Calculated properties

In experiments on K2S (Fm-3m), a = 7.4 Å (cF12) and the density is 1.805 g/cm³ (C1 (antifluorite)). When K2S (Fm-3m) is calculated with LDA, the lattice constant a is 7.200 Å, the density is 1.962 g/cm³ and the mean distance to the nearest neighbour is 3.118 Å.
We ran HSE06@PBE on a two-dimensional (2D) nanosheet of CdTeMoO<sub>6</sub> and found that its ionization potential is 8.88 eV.
When NiWO4 (P2/c) (-3.6% uniaxial strain along [001]) is calculated with PBEsol, the magnetic moment is 0.33 μB/atom.
When InGaO3 (R-3) (+2.4% biaxial strain in the (0001) plane) is calculated with PET-MAD-S 1.6 (machine-learned potential), the energy relative to the unstrained cell is 15.30 meV/atom and the mean in-plane stress, positive in tension is 8.965 GPa.
In experiments on unstrained K2Au3 (Immm), the volume is 27.04 Å³/atom (diffraction). We ran PET-MAD-S 1.6 (machine-learned potential) on K<sub>2</sub>Au<sub>3</sub> (Immm) ((001) in-plane biaxial strain of +3.6%) and found that its volume is 28.5 Å³/atom.
We ran PET-OMat-S (machine-learned potential) on Y<sub>2</sub>CdP<sub>2</sub>Br<sub>2</sub> (R3m) and found that its formation energy is -1.20 eV/atom.
We ran PBEsol on TaAlN (P4/nmm) (remark: doubtful: it includes the strain energy of another functional's geometry) and found that its formation energy is -0.68 eV/atom.
When BiNbC2 (P63mc) is calculated with PBE+D3(BJ), the density is 7.426 g/cm³, the mean distance to the nearest neighbour is 2.125 Å, the lattice constant a is 3.446 Å and the mean distance from the Bi site to its 3 nearest neighbours is 2.308 Å.
When CrTiPSb (P3m1) (2 GPa) is calculated with PBEsol, the magnetic moment is 0.57 μB/atom.
We ran PBE on CoCdO<sub>2</sub> (R-3m) (keeping the CoNiO<sub>2</sub> lattice) and found that its mean distance to the nearest neighbour is 2.060 Å and its mean distance from the Cd site to its 6 nearest neighbours is 2.204 Å.
When NaAg<sub>3</sub>I<sub>4</sub> (P-43m) ((001) in-plane biaxial strain of -1.5%) is calculated with HSE06@PBE, the calculated smallest direct gap is 2.870 eV.
We ran PBE+D3(BJ) on Hf<sub>3</sub>ZrSe<sub>8</sub> (C2/m) and found that its volume is 24.2 Å³/atom.